With DFT-PBEsol, we obtain for strontium indium vanadium sulfide (Sr₂InVS₆) (space group No. 25) (at 8 GPa) a calculated band gap of 0.0 eV. Calculations on niobium oxide (Nb₂O₅) (space group No. 10) with PBE0@PBE yield a calculated band gap of 4.2 eV. As measured, Nb2O5 (P2/m) has a band gap of 3.1 eV (monoclinic, powder, diffuse reflectance spectroscopy). Calculations on HfSSe (space group No. 156) with B3PW91 yield a calculated band gap of 1.8 eV. Calculations on cubic O₃SnSr (space group No. 221) with GW (G0W0 from PBE) yield a calculated band gap of 3.0 eV. In experiments on O3SnSr (Pnma), the band gap is 4.16 eV. Calculations on Cl₂HfN₂Ti (space group No. 25) with PBE0 yield a calculated band gap of 2.8 eV. With HSEsol, we obtain for scandium aluminum oxide (ScAlO₃) (space group No. 140) a calculated band gap of 4.4 eV. Calculations on copper telluride (CuTe) (space group No. 225) with DFT-PBE yield a calculated band gap of 0.0 eV. With GLLB-SC, we obtain for BeHgZn2Te4 (space group I-42m) a calculated band gap of 1.7 eV. With RPBE+D3, we obtain for AlBNSb (space group No. 156) (at 5 GPa) a calculated band gap of 0.0 eV. Calculations on zirconium tantalum nitride (ZrTa₂N₃) (space group No. 12) (at 2.5 GPa) with optB88-vdW yield a calculated band gap of 0.0 eV. Calculations on O₄SiSn (space group No. 65) with GW (G0W0 from LDA) yield a calculated band gap of 4.3 eV. With DFT-PBE, we obtain for ClNZn₂ (space group No. 156) (+2% biaxial strain in the (0001) plane) (remark: doubtful: the gap is so narrow that the bands may be crossed or inverted) a calculated band gap of 0.0 eV. In experiments on unstrained ClNZn2 (Pna21), the band gap is 3.21 eV.